triclinic C₂₄H₃₄N₄O₆ in P1̄ | r²SCAN+rVV10 | conduction-band effective mass along the [11̄0] axis 1.4 m0 | effective electron mass at 10° to the [110] direction 4.8 m0
tetragonal Mg₄Ba in I4/mmm | r2SCAN | interband ε_2 at 0.5 eV 46 | interband ε_2 at 0.75 eV 42 | interband ε_2 at 1 eV 46 | interband ε_2 at 1.25 eV 41 | interband ε_2 at 1.5 eV 30 | interband ε_2 at 2 eV 15
rhombohedral ZnCu₃Ge in R3̄m | r2SCAN | width of the hyperbolic region 0.00 eV | average interband contribution to Im(ε) in the 800–2500 nm range 62
monoclinic IrRhTe₄ in P2/m | r²SCAN+rVV10 | interband ε_2 at 0.5 eV 35 | interband ε_2 at 0.75 eV 27 | interband ε_2 at 1 eV 24 | interband ε_2 at 1.25 eV 17 | interband ε_2 at 1.5 eV 16 | interband ε_2 at 2 eV 18
monoclinic FeTlK₂F₆ in P2₁/c | r²SCAN+U | Fe 3d electron count per atom (filled states) 5.5 | iron 3d band centre (filled states only, valence band top at zero) -5.71 eV | F 2p electron count per atom (filled states) 5.7 | fluorine 2p band centre (filled states only, valence band top at zero) -2.72 eV
tetragonal Ga₃Ir₄HfY₂ in P4̄m2 | r2SCAN | intraband plasma frequency 3.14 eV | square root of the mean-square Fermi velocity 4.13 ×10⁵ m/s | ρλ 21.2 ×10⁻¹⁶ Ω m² | ω_p,min 2.12 eV | maximum plasma frequency 3.54 eV | ρ × λ (best axis) 16.6 ×10⁻¹⁶ Ω m²
triclinic Mn₃NaRb₂F₁₂ in P1̄ | r²SCAN+U shifted to the HSE06 gap | refractive index n (λ → ∞) 1.52 | optical permittivity ε_opt 2.30 | refractive index at 589 nm 1.54 | optical birefringence (λ → ∞) 0.036 | birefringence at a wavelength of 589 nm 0.028 | Abbe's number 25
monoclinic ScYI₆ in C2 | r²SCAN+rVV10 | Y-site V_zz -0.22 ×10²¹ V/m² | η of the EFG at Y 0.79 | Sc-site V_zz -0.39 ×10²¹ V/m² | η of the EFG at Sc 0.37 | absolute value of the nuclear quadrupole coupling constant of scandium 2.06 MHz | highest nuclear quadrupole resonance frequency of scandium 0.436 MHz
triclinic SnCu₂RbF₈ in P1̄ | r²SCAN+U | magnetization M 0.1 μB per atom
monoclinic SrSAt in C2/m | r²SCAN+rVV10 | average QTAIM atomic volume of Sr 20.1 Å³ | average QTAIM atomic volume of S 30.9 Å³ | average QTAIM atomic volume of At 59.0 Å³
Rb3Na3CdBr8 in R-3m | r²SCAN+rVV10 | energy above the hull (EAH) 42 meV atom⁻¹ | cohesive energy (E_coh) 2.97 eV per atom | ρ_calc 3.58 g cm⁻³
TlSrFe2Cl8 in C2/m | r²SCAN+U+rVV10 | V/N 29 A^3/atom
monoclinic YHoRb₂Se₄ in P2/m | r²SCAN+rVV10 (remark: 4f levels left out) | energy above the hull (EAH) 0.0 meV atom⁻¹ | ρ_calc 5.14 g cm⁻³
monoclinic C₁₄H₁₉BrO₄ in P2₁ | r²SCAN+rVV10 | average QTAIM atomic volume of C 7.5 Å³ | average QTAIM atomic volume of H 6.5 Å³ | average QTAIM atomic volume of O 14.8 Å³ | average QTAIM atomic volume of Br 34.8 Å³
ZrTi2Au6 in C2/m | r2SCAN | Zr 4d electron count per atom (filled states) 3.1 | occupied Zr 4d band centre relative to E_F -3.24 eV | Ti 3d electron count per atom (filled states) 2.9 | occupied Ti 3d band centre relative to E_F -1.86 eV | Au 5d electron count per atom (filled states) 9.6 | occupied Au 5d band centre relative to E_F -5.26 eV
ZrAl4C4 in P-3m1 | r2SCAN | modulus of rigidity 130 GPa | Young's modulus (Y) 317 GPa | Poisson's ratio (μ) 0.21 | ρ_calc 3.86 g cm⁻³ | bulk modulus −V(∂P/∂V) 185 GPa | universal elastic anisotropy (A_U) 0.10
AlVO4-type AlPO₄ | r2SCAN | V/N 10 A^3/atom; vs experimental value: AlPO4 (P3221): volume 12.88 Å³/atom (298 K, diffraction)
orthorhombic NiSO₄ in Cmcm | r²SCAN+U | Ni 3d electron count per atom (filled states) 8.2 | nickel 3d band centre (filled states only, valence band top at zero) -2.74 eV | S 3p electron count per atom (filled states) 1.2 | sulfur 3p band centre (filled states only, valence band top at zero) -6.79 eV | O 2p electron count per atom (filled states) 4.9 | oxygen 2p band centre (filled states only, valence band top at zero) -3.59 eV
Ta3Zn2N in P4132 | r2SCAN | absolute value of the nuclear quadrupole coupling constant of zinc 9.01 MHz | highest nuclear quadrupole resonance frequency of zinc 2.70 MHz | N-site V_zz -0.26 ×10²¹ V/m² | η of the EFG at N 0.00 | absolute value of the nuclear quadrupole coupling constant of nitrogen 0.129 MHz | highest nuclear quadrupole resonance frequency of nitrogen 0.097 MHz
orthorhombic TeO₂ in Ima2 | r²SCAN shifted to the HSE06 gap | refractive index n (λ → ∞) 2.10 | optical permittivity ε_opt 4.40 | refractive index at 589 nm 2.18 | optical birefringence (λ → ∞) 0.236 | birefringence at a wavelength of 589 nm 0.287 | Abbe's number 18; vs experimental value: TeO2 (alpha, tetragonal paratellurite, P41212): electronic permittivity 5.38 (single crystal, along c, 300 K, FT-IR reflectance); TeO2 (paratellurite, P41212): refractive index 2.41 (single crystal); TeO2 (tellurite, Pbca): size of the birefringence 0.35 (single crystal, at 671 nm)
trigonal Sn₃TiBa₄Si₁₂O₃₆ in P312 | r2SCAN | energy above the hull (EAH) 0.0 meV atom⁻¹ | cohesive energy (E_coh) 6.20 eV per atom | ρ_calc 4.01 g cm⁻³ | spin-orbit-corrected formation energy per atom -2.966 eV per atom
rhombohedral Sc₂YN in R3̄m | r2SCAN | relative change in magnetic moment per unit volumetric strain, (dM/M)/(dV/V) 0.17 | bulk modulus −V(∂P/∂V) 76.4 GPa
monoclinic Nb₃InO₉ in P2₁ | r2SCAN | average QTAIM atomic volume of In 11.9 Å³ | average QTAIM atomic volume of Nb 9.1 Å³ | average QTAIM atomic volume of O 13.2 Å³
monoclinic CrCeP₂N₆ in C2/c | HSE06 | calculated direct gap E_g^dir 0.62 eV
C-type InP₃O₉ | r2SCAN | In 5s electron count per atom (filled states) 0.5 | indium 5s band centre (filled states only, valence band top at zero) -6.54 eV | In 5p electron count per atom (filled states) 0.7 | indium 5p band centre (filled states only, valence band top at zero) -4.71 eV | P 3p electron count per atom (filled states) 1.1 | phosphorus 3p band centre (filled states only, valence band top at zero) -5.62 eV
cubic CaSiO₃ perovskite | GW (G₀W₀@r²SCAN) | calculated direct gap E_g^dir 8.27 eV | quasiparticle renormalization factor Z at the VBM 0.81 | quasi-particle pole strength at the conduction band bottom 0.85
tetragonal Ni₂Nb in I4/mmm | r2SCAN | formation energy from the elements -0.2 eV per atom
tetragonal AlCuAg₂Te₄ in I4̄ | r²SCAN+rVV10 | bare conduction-electron plasma energy E_p 3.16 eV | lowest plasmon energy ħω_pl 1.88 eV | extent of the optically clear region above the plasmon energy 0.00 eV | solar absorptance at zero transmittance 57 % | visible light transmittance of a 10 nm film 92 % | width of the hyperbolic region 0.00 eV
monoclinic OsPm₂LiO₆ in P2₁/c | r2SCAN (remark: 4f levels left out) | energy above the hull (EAH) 0.0 meV atom⁻¹ | ρ_calc 8.08 g cm⁻³ | net magnetisation without the 4f contribution 0.00 μB per formula unit | spin-orbit-corrected formation energy per atom -2.680 eV per atom
monoclinic In₂YGeTe₄ in P2/m | r²SCAN+rVV10 | interband ε_2 at 0.5 eV 19 | interband ε_2 at 0.75 eV 15 | interband ε_2 at 1 eV 8.5 | interband ε_2 at 1.25 eV 6.5 | interband ε_2 at 1.5 eV 16 | interband ε_2 at 2 eV 25
TlPb3Br7 in C2/m | r²SCAN+rVV10 shifted to the HSE06 gap | refractive index n (λ → ∞) 2.29 | optical permittivity ε_opt 5.24 | refractive index at 589 nm 2.42 | optical birefringence (λ → ∞) 0.114 | birefringence at a wavelength of 589 nm 0.155 | Abbe's number 13
monoclinic GaZn₃Ca₂ in Cm | r2SCAN | CIE L* 85 | CIELAB a* -3 | b* (CIELAB color) 5 | C*_ab 6